r2SCAN run on AmNbO₆Yb₂ (space group Pc, no. 7) finished: Yb 5d PDOS at EF (states/eV/Yb atom) = 0.022, Yb 4f PDOS at EF (states/eV/Yb atom) = 3.01, Am 6d PDOS at EF (states/eV/Am atom) = 0.020, Am 5f PDOS at EF (states/eV/Am atom) = 1.39, Nb 4d PDOS at EF (states/eV/Nb atom) = 0.098, O 2p PDOS at EF (states/eV/O atom) = 0.034
r2SCAN run on CuIn₅Pd₆ (space group Immm, no. 71) finished: real part of the dielectric function at 633 nm = -6.2, dielectric loss factor ε″ at 633 nm wavelength = 5.1
r2SCAN run on AlCo₂La (space group P6₃/mmc, no. 194) finished: number of electrons in occupied 3p states per Al atom = 2.5, occupied Al 3p band centre relative to EF = -2.64 eV
r2SCAN run on C₂F₅LaN₄Sr₃ (space group Cm, no. 8) finished: G = 31.3 GPa, tensile modulus = 83.4 GPa, Poisson's ratio ν = 0.33, calculated density = 4.44 g/cm3, K = 82.3 GPa, universal anisotropy factor AU = 0.45
r2SCAN run on Pr5Ga3 (space group I4/mcm) finished: average volume per atom = 28.5 Å³ per atom [experiment: Pr5Ga3 (P4/ncc): volume = 28.56 Å³/atom (diffraction)]
r2SCAN run on F₆GaSr (space group R3̄m, no. 166) finished: volume-normalized absorption cross section of a small nanosphere in water (400–700 nm) = 1.8 μm²/μm³, volume-normalized absorption cross section of a small nanosphere in water (700–1350 nm) = 19 μm²/μm³
r2SCAN run on HoNiSi₂ (space group Cmcm, no. 63) finished: ρλ along the worst axis = 21.2 ×10⁻¹⁶ Ω m²
r2SCAN run on CaRh₃ (space group C2/m, no. 12) finished: width of the hyperbolic region = 0.00 eV, ⟨ε2^inter⟩ (800–2500 nm) = 64
r2SCAN run on Cu₄PdZn (space group C2/m, no. 12) finished: Pd 4d PDOS at EF (states/eV/Pd atom) = 0.18, Cu 3d PDOS at EF (states/eV/Cu atom) = 0.083, Zn 3d PDOS at EF (states/eV/Zn atom) = 0.006
HSE06 run on CdI₄V (space group C2/m, no. 12) finished: largest magnitude of the magnetisation integrated over one V-centred atomic sphere = 2.70 μ_B
r²SCAN + spin-orbit coupling run on BCCa₃Cl₂N (space group Pnma, no. 62) finished: spin splitting ΔEVB = 0.00 meV, spin-splitting parameter α of the valence band = 0.00 eV Å, conduction-electron spin splitting = 0.00 meV, k-linear conduction-band spin-splitting coefficient = 0.00 eV Å
r2SCAN run on DyNi4Au (space group F-43m) finished: G = 72.5 GPa, tensile modulus = 189 GPa, Poisson's ratio ν = 0.31, calculated density = 12 g/cm3, K = 163 GPa, universal anisotropy factor AU = 0.05